formula & symmetry & case & theory & computed bandgap energy [eV] & experiment \\
\hline
trigonal barium zirconium sulfide (BaZrS3) & P3m1, no. 156 & - & GGA-PBEsol & 1.2 & BaZrS3 (Pnma): band gap = 1.78 eV (powder, diffuse reflectance) \\
monoclinic TaWCrAsP2 & Cm, no. 8 & at the lattice parameters of TaWMoAsP2 & GGA-PBE & 0.0 & - \\
rhombohedral Li2BiNbS6 & R-3, no. 148 & - & GGA-PBEsol & 0.0 & - \\
cubic CaCo2O4 & Fd-3m, no. 227 & - & PBE+rVV10L+U & 2.2 & - \\
tetragonal Pb2HfSnO6 & P4/mmm, no. 123 & - & LAK & 3.2 & - \\
trigonal MgBrI & P3m1, no. 156 & -1.6% uniaxial strain parallel to [11-20] & DFT-LDA & 3.0 & - \\
tetragonal SnMgO2 & P4mm, no. 99 & - & PBE+D3(BJ) & 1.5 & - \\
alpha-NiS & P63/mmc & +2% biaxial strain in the (0001) plane, other dimensions held & RPBE & 0.0 & unstrained NiS (hexagonal NiAs-type, low-temperature phase, P63/mmc): band gap = 0.15 eV (single crystal, optical reflectivity) \\
orthorhombic SrAl2HfO6 & Imm2, no. 44 & - & GGA-PBEsol & 4.0 & - \\
orthorhombic Ga3AlAs4 & Amm2, no. 38 & strained +6.75% in shear between [100] and [010] & revPBE+D3(BJ) & 0.6 & Ga0.75Al0.25As (alloy, F-43m): band gap = 1.81 eV (film, 300 K, direct, reflectivity) \\
SnGe3Se4 & Pm & -2% uniaxial strain along [100] & r²SCAN & 0.7 & - \\
Ti2N2FBr & - & 2D slab, biaxially strained in plane by +0.5% & GLLB-SC & 1.7 & - \\
monoclinic Ta3MoSi4 & Pm, no. 6 & - & GGA-PBE & 0.0 & - \\
tetragonal TaSbO5 & I4mm, no. 107 & - & revTPSS & 2.2 & - \\
AuAgGa2 & Fm-3m & - & GGA-PBE & 0.0 & - \\
galena (lead sulfide) & - & - & GW (G0W0@PBE) & 0.8 & band gap = 0.42 eV (NaCl type) \\